{"formula": "Zn₃Hg₃Se₃STe₂", "sg": "Cm, #8", "xc": "r²SCAN", "volume [Å³ per atom]": 27.4}
{"formula": "Ga₂AlZn₂AuY₃", "sg": "Amm2, #38", "xc": "r²SCAN", "volume [Å³ per atom]": 20.1}
{"formula": "SnGa₂In", "sg": "P4/nmm, #129", "xc": "PET-OMat-S (machine-learned potential)", "volume [Å³ per atom]": 23.9}
{"formula": "LiCuAg2Cl4", "sg": "I-42m", "xc": "GFN1-xTB (tight binding)", "volume [Å³ per atom]": 22.9}
{"formula": "Mo₄Nb₃Ta", "sg": "P2/m, #10", "xc": "PET-OMat-S (machine-learned potential)", "volume [Å³ per atom]": 16.9}
{"formula": "Cu₂Ag₂Pt₃", "sg": "P1̄, #2", "xc": "GGA-PBEsol", "volume [Å³ per atom]": 14.5}
{"formula": "SnGa₃Os₈W₄", "sg": "I4/mmm, #139", "xc": "PET-OMAD-S (machine-learned potential)", "volume [Å³ per atom]": 14.6}
{"formula": "K2HfH6", "sg": "P-62m", "xc": "optB86b-vdW", "volume [Å³ per atom]": 12.4}
{"formula": "ZrHfS₃Se", "sg": "C2/m, #12", "xc": "r²SCAN+D3(BJ)", "volume [Å³ per atom]": 23.3}
{"formula": "ZnBe₃Te₃S", "sg": "R3m, #160", "xc": "PET-MAD-S 1.6 (machine-learned potential)", "volume [Å³ per atom]": 21.8}
{"formula": "Ta₂PtSe₆", "sg": "C2/m, #12", "xc": "rVV10", "volume [Å³ per atom]": 23.1}
{"formula": "rhombohedral FeLaO₃", "sg": "R3̄c, #167", "experiment": "FeLaO3 (Pnma): volume = 12.10 Å³/atom (50 K, diffraction)", "xc": "GGA-PBEsol", "remark": "doubtful", "volume [Å³ per atom]": 11.2}